Calculated properties

Ba3Zr2TiO9 in P-3m1, Gd on the Ba site (Gd_Ba) (site 2 of 2), 1 out of 9
functional: RS-DDH
remark: doubtful: the result may have an error that comes from the set-up or the analysis
calculated maximum gap around the Fermi energy: 4.189 eV

BaNiGe in Pnma
functional: SevenNet-0 (machine-learned potential)
cell volume per atom: 25.7 Å^3/atom
observed: volume 25.03 Å³/atom (293 K, diffraction)

HBiSe2O6, neutral missing O atom (v_O) (site 4 of 6) in a sheet, vs. pure elements, 30 atoms/cell
functional: r2SCAN+D3(BJ)
E_form: 2.46 eV

Sn4Se3S2 in Cm
functional: MS-B86bl
average DOS within approximately ±0.4 eV of the Fermi level: 0.402 states/eV per atom